Simulation summary

InGaZnO4 (space group R3m), Zn-site Au, substituted fraction x = 1/4 by mBEEF => calculated largest Eg near the Fermi energy 0.410 eV, calculated energy gap between occupied and unoccupied states 0.410 eV; vs experiment: undoped InGaZnO4 (phase not stated): band gap = 3.4 eV
Cd2GeSe4 (space group I-42m), neutral Ge on the Cd site, cell size N_atoms = 35 by DFT-HSE06 => calculated largest Eg near the Fermi energy 1.405 eV, calculated energy gap between occupied and unoccupied states 1.405 eV
GaSH (space group P1), S-site P (site 1 of 2), substituted fraction x = 1/8 by HSE06+D3(BJ) => calculated largest Eg near the Fermi energy 1.713 eV, calculated energy gap between occupied and unoccupied states 0.666 eV, net spin magnetisation per cell 1 Bohr magnetons, largest local magnetic moment (spin contribution) 0.263 Bohr magnetons
Hf5S8Se2 (space group P3m1) by r2SCAN+D3(BJ) => calculated largest Eg near the Fermi energy 0.932 eV, calculated energy gap between occupied and unoccupied states 0.932 eV; vs experiment: HfS1.6Se0.4 (alloy, P-3m1): band gap = 1.73 eV (300 K, optical absorption edge)
Ba4Ta2O9 (space group P63/m) by DFT (LDA) => calculated largest Eg near the Fermi energy 3.922 eV, calculated energy gap between occupied and unoccupied states 3.922 eV
Ba2SrB2O6 (space group R-3m) by PBEsol0 => calculated largest Eg near the Fermi energy 5.807 eV, calculated energy gap between occupied and unoccupied states 5.807 eV
cryolite (Na3AlF6) by DFT-r2SCAN => calculated largest Eg near the Fermi energy 7.977 eV, calculated energy gap between occupied and unoccupied states 7.977 eV
RbVP2S7 (space group C2) by DFT-HSE06 => calculated largest Eg near the Fermi energy 2.338 eV, calculated energy gap between occupied and unoccupied states 2.338 eV, largest local magnetic moment (spin contribution) 1.842 Bohr magnetons
Al5As3Sb2 (space group Cm), Te substituting for As (site 1 of 2), 1 in 15 by DFT-r2SCAN => calculated largest Eg near the Fermi energy 1.071 eV, calculated energy gap between occupied and unoccupied states 0.000 eV
BaAlBO3F2 (space group P6_3/m) by DFT-r2SCAN => calculated largest Eg near the Fermi energy 7.207 eV, calculated energy gap between occupied and unoccupied states 7.207 eV; vs experiment: BaAlBO3F2 (P-62c): optical gap = 7.52 eV (UV absorption edge)
Cd3Zn2S2Se3 (space group R3m) by DFT-HSE06 => calculated largest Eg near the Fermi energy 1.624 eV, calculated energy gap between occupied and unoccupied states 1.624 eV
ScIn5N6 (space group P3m1) by DFT-HSE06 => calculated largest Eg near the Fermi energy 1.210 eV, calculated energy gap between occupied and unoccupied states 1.210 eV
Ba2HfSe4 (space group P21/m) by DFT (LDA) => calculated largest Eg near the Fermi energy 2.004 eV, calculated energy gap between occupied and unoccupied states 2.004 eV
ordered InP0.5As0.5 (space group Cm) by DFT-HSE06 => calculated largest Eg near the Fermi energy 0.851 eV, calculated energy gap between occupied and unoccupied states 0.851 eV
chalcopyrite MgSiP2, P-site Ge, substituted fraction x = 1/20 by DD-r2SCANH => calculated largest Eg near the Fermi energy 1.398 eV, calculated energy gap between occupied and unoccupied states 1.398 eV, net spin magnetisation per cell 1 Bohr magnetons, largest local magnetic moment (spin contribution) 0.261 Bohr magnetons; vs experiment: undoped MgSiP2 (chalcopyrite, I-42d): band gap = 2.34 eV (UV-vis-NIR transmittance)
anatase TiO2 (space group I4_1/amd), Ti-site Gd, substituted fraction x = 1/10 by DFT-HSE06 => calculated largest Eg near the Fermi energy 2.585 eV, calculated energy gap between occupied and unoccupied states 0.632 eV, net spin magnetisation per cell 6 Bohr magnetons, largest local magnetic moment (spin contribution) 6.895 Bohr magnetons; vs experiment: undoped TiO2 (anatase, I41/amd): band gap = 3.2 eV
PbCd2Hg2Se5 (space group P1) by GW (G0W0@r2SCAN) => calculated largest Eg near the Fermi energy 1.502 eV, calculated energy gap between occupied and unoccupied states 1.502 eV
ZrSn3S4Se4 (space group Cm) by N12 => calculated largest Eg near the Fermi energy 0.269 eV, calculated energy gap between occupied and unoccupied states 0.269 eV
Te2Se (space group R3m), neutral Se vacancy, 48-atom cell by Hartree-Fock => calculated largest Eg near the Fermi energy 5.163 eV, calculated energy gap between occupied and unoccupied states 5.163 eV
BN (space group P-6m2), neutral vacancy on the B sublattice (site 2 of 2), cell size N_atoms = 48 by DFT-HSE06 => calculated largest Eg near the Fermi energy 2.685 eV, calculated energy gap between occupied and unoccupied states 0.000 eV, net spin magnetisation per cell 3 Bohr magnetons, largest local magnetic moment (spin contribution) 0.623 Bohr magnetons; vs experiment: undoped BN (P-6m2): optical gap = 6.04 eV (deep-UV cryogenic micro-photoluminescence of the exciton)
CuAlTe2 (space group I-42d), Cu-site Ge, substituted fraction x = 1/8 by DFT-HSE06 => calculated largest Eg near the Fermi energy 1.184 eV, calculated energy gap between occupied and unoccupied states 0.000 eV; vs experiment: undoped CuAlTe2 (I-42d): band gap = 2.06 eV
B4P3As (space group Amm2), neutral B vacancy (next to 1 As and 3 P), 32-atom cell by DFT-HSE06 (remark: doubtful: the moment doesn't fit the electron count, so bands are partly filled on this k-mesh) => calculated largest Eg near the Fermi energy 0.221 eV, calculated energy gap between occupied and unoccupied states 0.000 eV, net spin magnetisation per cell 1.247 Bohr magnetons, largest local magnetic moment (spin contribution) 0.193 Bohr magnetons
MgY2O4 (space group Imma) by BEEF-vdW => calculated largest Eg near the Fermi energy 3.768 eV, calculated energy gap between occupied and unoccupied states 3.768 eV
Ba3Ti2PbO9 (space group P-3m1), neutral Pb interstitial, 30-atom cell by DFT-PBEsol => calculated largest Eg near the Fermi energy 1.953 eV, calculated energy gap between occupied and unoccupied states 1.953 eV